Within DFT (r2SCAN), UIr3 [Pm-3m] is found to have a V/N of 16.4 Å^3/atom. Measurements on it find a volume of 16.28 Å³/atom (diffraction). tetragonal cesium ruthenium arsenide CsRuAs [P4/nmm, #129] was studied in r2SCAN+rVV10, where its V/N equals 34.7 Å^3/atom. Within r2SCAN0, fluorite-type MgF2 is found to have a V/N of 9.7 Å^3/atom. In the lab, MgF2 (P42/mnm) shows a volume of 10.87 Å³/atom (diffraction). VReCl6 [P-31m] was studied in r2SCAN+U, where its V/N equals 27.6 Å^3/atom. Within DFT (r2SCAN), Cs3Co2H9 [R3m] is found to have a V/N of 16.5 Å^3/atom. hexagonal palladium aluminum germanide Pd6AlGe2 [P-62m, #189] was studied in DFT (PBE), where its V/N equals 15.3 Å^3/atom. Within DFT (r2SCAN), cubic LuCuSn intermetallic [F-43m, #216] is found to have a V/N of 21.2 Å^3/atom. orthorhombic SiC [Cmc21, #36] was studied in DFT (r2SCAN), where its V/N equals 10.5 Å^3/atom. Measurements on SiC (R3m) find a volume of 10.33 Å³/atom (diffraction). monoclinic CuNCl [C2/m, #12] was studied in r2SCAN+D3, where its V/N equals 18.4 Å^3/atom. Within DFT (r2SCAN), rhombohedral magnesium aluminum selenide MgAl2Se4 [R-3m, #166] is found to have a V/N of 24.6 Å^3/atom. monoclinic thallium bismuth bromide Tl3BiBr6 [P21/c, #14] was studied in DFT (PBE), where its V/N equals 39.2 Å^3/atom. Within DFT (PBE), C15 LaOs2 [Fd-3m] (no spin) is found to have a V/N of 19.4 Å^3/atom. Experimentally, LaOs2 (Fd-3m) has a volume of 19.29 Å³/atom (diffraction). Within DFT (PBE), monoclinic U3Rb3Se2S4 [C2/m, #12] is found to have a V/N of 29.1 Å^3/atom. rhombohedral SbNOF6 [R3, #146] was studied in DFT (r2SCAN), where its V/N equals 14.0 Å^3/atom. Within r2SCAN+rVV10, trigonal Tl3BrCl2 [P-3m1, #164] is found to have a V/N of 28.5 Å^3/atom. rhombohedral Zr3AlO3N3 [R-3, #148] was studied in DFT (r2SCAN), where its V/N equals 12.0 Å^3/atom. trigonal thallium indium zirconium telluride TlInZr2Te4 [P-3m1, #164] was studied in DFT (r2SCAN), where its V/N equals 30.7 Å^3/atom. Within r2SCAN+rVV10, (NH4)2B4O7·2H2O [Fdd2] is found to have a V/N of 8.4 Å^3/atom. SnGe9 [I-4] was studied in DFT (r2SCAN), where its V/N equals 23.9 Å^3/atom. KFeOF2 [Imma] was studied in r2SCAN+U, where its V/N equals 12.8 Å^3/atom. triclinic sodium gadolinium chloride NaGdCl4 [P-1, #2] was studied in r2SCAN+rVV10, where its V/N equals 24.8 Å^3/atom. Within DFT (r2SCAN), cubic cerium nickel phosphide Ce6Ni6P17 [I-43m, #217] is found to have a V/N of 17.8 Å^3/atom. CaMnSb2 [Pnma] was studied in DFT (r2SCAN), where its V/N equals 26.2 Å^3/atom. B2 PdCa was studied in DFT (r2SCAN), where its V/N equals 21.5 Å^3/atom. trigonal Zr2SiN3Cl3 [P31m, #157] was studied in r2SCAN+rVV10, where its V/N equals 16.9 Å^3/atom. triclinic CoMoO6H6 [P1, #1] was studied in r2SCAN+U+rVV10, where its V/N equals 7.2 Å^3/atom. Within r2SCANh, trigonal BiCs4O3I [P3m1, #156] is found to have a V/N of 34.9 Å^3/atom. monoclinic manganese oxide Mn3O5 [P2/c, #13] was studied in r2SCAN+U, where its V/N equals 10.2 Å^3/atom. Sc3AlO6 [Ia-3] was studied in r2SCANh, where its V/N equals 11.0 Å^3/atom. triclinic calcium lanthanum manganese oxide Ca3LaMn3O9 [P1, #1] was studied in r2SCAN+U, where its V/N equals 12.7 Å^3/atom. Fr2CsYBr6 [Fm-3m] was studied in r2SCAN+rVV10, where its V/N equals 45.2 Å^3/atom. tetragonal potassium copper iron fluoride K2CuFeF6 [I4/mmm, #139] was studied in r2SCAN+U, where its V/N equals 13.7 Å^3/atom.